{"formula": "VS2", "sg": "P63mc", "xc": "r2SCAN", "magnetic moment per atom [μB/atom]": 0.33}
{"formula": "EuMg2Au", "sg": "Cmcm", "xc": "PBEsol+SOC", "magnetic moment per atom [μB/atom]": 1.74}
{"formula": "Ba2LaRuO6", "sg": "R-3", "case": "+2% uniaxial strain along [11-20], other dimensions held", "xc": "optB88-vdW", "remark": "not the ground state", "magnetic moment per atom [μB/atom]": 0.30}
{"formula": "VWCo2Sb2", "sg": "P-4m2", "xc": "optB86b-vdW+SOC", "magnetic moment per atom [μB/atom]": 0.48}
{"formula": "V2Mn3", "sg": "I4/mmm", "case": "on the lattice of V2Ru3", "xc": "AM05", "remark": "doubtful", "magnetic moment per atom [μB/atom]": 0.45}
{"formula": "L10 NiPt", "sg": "P4/mmm", "xc": "TPSS", "magnetic moment per atom [μB/atom]": 0.52, "measured": "Ni0.5Pt0.5 (alloy, Fm-3m): saturation moment per atom = 0.22 μB (average moment per atom)"}
{"formula": "Sr2FeO2F2", "sg": "I4/mmm", "xc": "MS-B86bl", "magnetic moment per atom [μB/atom]": 0.52}
{"formula": "MoCo2Au2", "sg": "P-3m1", "xc": "LDA (VWN)", "magnetic moment per atom [μB/atom]": 0.41}
{"formula": "ScNb2Mn3", "sg": "P4/mmm", "case": "at 8 GPa", "xc": "HSE06", "remark": "doubtful: the cells may be in different spin or electronic states, so their differences needn't come from the stated change", "magnetic moment per atom [μB/atom]": 1.11}
{"formula": "MgNi2Ga", "sg": "P4/mmm", "case": "on the lattice of MgPd2Ga", "xc": "SOGGA", "magnetic moment per atom [μB/atom]": 0.00}
{"formula": "Ir5Co3", "sg": "P4/mmm", "xc": "HSE06", "magnetic moment per atom [μB/atom]": 0.80}
{"formula": "SrTiF5", "sg": "C2/c", "case": "at 1.5 GPa", "xc": "HSE06", "magnetic moment per atom [μB/atom]": 0.14}
{"formula": "Co4Al3Ge", "sg": "Pmmm", "xc": "HSEsol", "magnetic moment per atom [μB/atom]": 0.31}
{"formula": "wolframite NiWO4", "xc": "PBEsol+U", "remark": "not the ground state", "magnetic moment per atom [μB/atom]": 0.33}
{"formula": "TiIrCoAl", "sg": "F-43m", "case": "at 12 GPa", "xc": "HSE06", "magnetic moment per atom [μB/atom]": 0.25}
{"formula": "CoPdCu2In", "sg": "P3m1", "xc": "r2SCAN", "remark": "not the ground state", "magnetic moment per atom [μB/atom]": 0.38}
{"formula": "SrMn2As2", "sg": "P-3m1", "xc": "MS0", "remark": "not the ground state; doubtful: it relaxed to a cell whose proportions differ from the given one's by over 8%", "magnetic moment per atom [μB/atom]": 1.97}
{"formula": "NaMoTl2F6", "sg": "Fm-3m", "xc": "HISS", "magnetic moment per atom [μB/atom]": 0.30}
{"formula": "NiRe2O8", "sg": "P-3m1", "xc": "mBJ", "magnetic moment per atom [μB/atom]": 0.18}
{"formula": "CoZrF6", "sg": "R-3", "case": "at 3 GPa", "xc": "SCAN+rVV10", "magnetic moment per atom [μB/atom]": 0.38}
{"formula": "Ca3MnC4", "sg": "C2/m", "xc": "PBEsol", "magnetic moment per atom [μB/atom]": 0.24}
{"formula": "Zr2CrPt", "sg": "Cmmm", "xc": "MS1", "magnetic moment per atom [μB/atom]": 0.13}
{"formula": "Ni3NCl2I", "sg": "Pm", "xc": "AM05", "magnetic moment per atom [μB/atom]": 0.06}
{"formula": "CrTaF6", "sg": "Fm-3m", "xc": "r²SCAN+rVV10", "magnetic moment per atom [μB/atom]": 0.50}
{"formula": "Y6CrIn2N3", "sg": "C2/m", "xc": "PBEsol+SOC", "magnetic moment per atom [μB/atom]": 0.36}
{"formula": "CuRuCo4Ni4", "sg": "P2/m", "xc": "optB88-vdW", "magnetic moment per atom [μB/atom]": 0.89}
{"formula": "CrIn2SbO8", "sg": "Cmmm", "case": "on the lattice of MoIn2SbO8", "xc": "M06-SX", "magnetic moment per atom [μB/atom]": 0.08}
{"formula": "LaBiTiAlO6", "sg": "R3", "xc": "PBEsol", "magnetic moment per atom [μB/atom]": 0.05}
{"formula": "CuCrO2", "sg": "Cmcm", "case": "-3% uniaxial strain along [100]", "xc": "B3PW91", "magnetic moment per atom [μB/atom]": 0.00}
{"formula": "TaVAu6", "sg": "Cmmm", "xc": "HSE06", "magnetic moment per atom [μB/atom]": 0.29}
{"formula": "WFe2", "sg": "Fd-3m", "xc": "optB86b-vdW", "magnetic moment per atom [μB/atom]": 0.64}
{"formula": "MnCo2Pd", "sg": "P4mm", "xc": "r2SCAN", "magnetic moment per atom [μB/atom]": 1.98}